First-principles data

| Formula | Symmetry | Case | Functional | Remark | Result | measured |
|---|---|---|---|---|---|---|
| ordered AlP<sub>0.2</sub>As<sub>0.8</sub> | I-4 | - | DFT (r2SCAN) | doubtful | m<sub>e</sub>* 0.32 m₀ | - |
| MgLi2SnTe4 | I-4 | at 1 GPa | hybrid DFT (HSE06) | - | volumetric change -3.644 % | - |
| AlAu<sub>2</sub>Cu | P4/mmm | - | AM05 | - | atomic volume 14.9 Å³/atom | - |
| NTaV<sub>3</sub> | Pm-3m | - | DFT (r2SCAN) | - | atomic volume 12.6 Å³/atom | - |
| Ga<sub>5</sub>HfSc<sub>2</sub> | I4mm | - | DFT (r2SCAN) | - | atomic volume 17.9 Å³/atom | - |
| MoS<sub>6</sub>Sn<sub>2</sub> | R-3 | - | r2SCAN-L | doubtful: it includes the strain energy of another functional's geometry | formation energy per atom -0.50 eV/atom | - |
| Al<sub>2</sub>SrTe<sub>4</sub> | P4/nbm | - | DFT (r2SCAN) | without LO-TO splitting | highest Γ-point phonon frequency 367 1/cm | - |
| ordered TlO<sub>3</sub>Br<sub>0.5</sub>Cl<sub>0.5</sub> | R3m | - | DFT (LDA) | - | harmonic average of the effective mass of holes over crystal directions 1.511 m₀ | - |
| ordered Mg<sub>0.25</sub>Cd<sub>0.75</sub>S | P-43m | (001)-plane biaxial strain: -1.6% | hybrid DFT (HSE06) | - | min. optical phonon freq. at Γ (imag. as negative) 57.02 1/cm | - |
| HgSe | R3m | - | Stillinger-Weber (force field) | without LO-TO splitting | highest Γ-point phonon frequency 216 1/cm | HgSe (F-43m): highest zone-centre phonon 133 cm⁻¹ (90 K, Raman scattering) |
| NiP<sub>2</sub>V | P6<sub>3</sub>/mmc | - | SevenNet-l3i5 (machine-learned potential) | - | min. optical phonon freq. at Γ (imag. as negative) 106.9 1/cm | - |
| AgAs<sub>2</sub>Ga<sub>3</sub>Se<sub>2</sub> | P-4m2 | - | DFT-PBEsol | - | atomic volume 23.6 Å³/atom | - |
| Se<sub>3</sub>Sn<sub>2</sub>Sr | P-3m1 | - | DFT-PBEsol | - | VRH shear modulus G 28.81 GPa; Hill-averaged Young's modulus 72.98 GPa; C<sub>11</sub> 87.26 GPa; C<sub>12</sub> 26.49 GPa; C<sub>13</sub> 41.04 GPa | - |
| BaSnZnSb2 | Cmc21 | - | hybrid DFT (HSE06) | - | average DOS within approximately ±0.2 eV of the Fermi level 0.078 states/eV per atom; VRH shear modulus G 22.08 GPa; Hill-averaged Young's modulus 54.83 GPa; ν<sub>H</sub> 0.241; longitudinal wave velocity of the polycrystalline aggregate 3.304 km s⁻¹; polycrystalline transverse sound velocity 1.929 km s⁻¹ | - |
| MoNb | Fd-3m | - | hybrid DFT (HSE06) | - | formation energy per atom -0.09 eV/atom | - |
| AsCu<sub>2</sub>SiSr | I4mm | - | PET-OMAD-S (machine-learned potential) | - | C<sub>44</sub> 54.31 GPa; ν<sub>H</sub> 0.249; longitudinal wave velocity of the polycrystalline aggregate 4.945 km s⁻¹; polycrystalline transverse sound velocity 2.859 km s⁻¹; θ<sub>D</sub> from elastic constants 364.9 K | - |
| CN<sub>4</sub>Nb<sub>4</sub>W | P-6m2 | - | DFT (r2SCAN) | - | atomic volume 10.8 Å³/atom | - |
| B<sub>2</sub>Na<sub>2</sub>O<sub>6</sub>Zr | R-3m | - | MACE-MPA-0 (machine-learned potential) | without LO-TO splitting | highest Γ-point phonon frequency 1172 1/cm | - |
| ordered Rb<sub>0.5</sub>K<sub>2.5</sub>P | P3m1 | - | PET-OMat-S (machine-learned potential) | - | atomic volume 37.2 Å³/atom | - |
| FeNiP | P4/nmm | - | DFT (r2SCAN) | - | average DOS within approximately ±0.2 eV of the Fermi level 0.431 states/eV per atom; DOS spin polarization near E<sub>F</sub> 20.49 %; maximum atom-resolved spin moment 1.835 Bohr magnetons | - |
| ZnCdGa4O8 | C2/m | +3.6% shear strain between [001] and [010] | r2SCAN+D3(BJ)-ATM | - | E(ε) − E(0) 2.387 meV/atom; shearing stress 1.973 GPa | - |
| Ag<sub>3</sub>Zn<sub>4</sub> | I4/mmm | - | hybrid DFT (HSE06) | - | formation energy per atom -0.04 eV/atom | - |
| As<sub>2</sub>SZr<sub>2</sub> | I4/mmm | - | HSE12 | - | computed E<sub>gap</sub> 0.00 eV | - |
| Sb<sub>2</sub>ScTi<sub>2</sub>Zr | I4mm | - | DFT (LDA) | - | formation energy per atom -0.76 eV/atom | - |
| AlNb<sub>4</sub> | I4/m | - | DFT-PBEsol | - | atomic volume 17.3 Å³/atom | - |
| FrO<sub>4</sub>Rb<sub>2</sub>Ta | I-42m | same cell size and shape as FrK<sub>2</sub>TaO<sub>4</sub> | DFT-PBEsol | - | min. optical phonon freq. at Γ (imag. as negative) -51.60 1/cm | - |
| Rh<sub>2</sub>TaZr | P4/mmm | - | SevenNet-0 (machine-learned potential) | doubtful: it relaxed to a cell whose proportions differ from the given one's by over 8% | C<sub>11</sub> 131.4 GPa; C<sub>12</sub> 156.7 GPa; C<sub>13</sub> 130.5 GPa; C<sub>33</sub> 147.6 GPa; C<sub>44</sub> 18.45 GPa | - |
| HfPtPdCu | I-4m2 | +2.4% biaxial strain in the (001) plane, other dimensions held | DFT-PBEsol | - | average DOS within approximately ±0.2 eV of the Fermi level 0.379 states/eV per atom; mean carrier speed at the Fermi energy 5.404 10⁵ m/s; E(ε) − E(0) 22.41 meV/atom; average in-plane normal stress (+ tensile, − compressive) 9.291 GPa | - |
| At<sub>2</sub>Zn | I-42d | - | DFT-PBEsol | - | C<sub>33</sub> 20.00 GPa; C<sub>44</sub> 11.59 GPa; ν<sub>H</sub> 0.237; longitudinal wave velocity of the polycrystalline aggregate 1.668 km s⁻¹; polycrystalline transverse sound velocity 0.979 km s⁻¹; θ<sub>D</sub> from elastic constants 95.35 K | - |
| palmierite-type Ba<sub>3</sub>Nb<sub>2</sub>O<sub>8</sub> | - | (10-10)-plane biaxial strain: -3% | DFT-PBEsol | - | atomic volume 16.6 Å³/atom | unstrained Ba3Nb2O8 (R-3m): volume 17.29 Å³/atom (diffraction) |
| Gd3MoO6 | R-3 | - | PET-OMat-S (machine-learned potential) | - | atomic volume 15.1 Å³/atom | - |
| C<sub>5</sub>Mo<sub>4</sub>SiW<sub>2</sub> | P3m1 | - | OFR2 | doubtful: it includes the strain energy of another functional's geometry | formation energy per atom -0.18 eV/atom | - |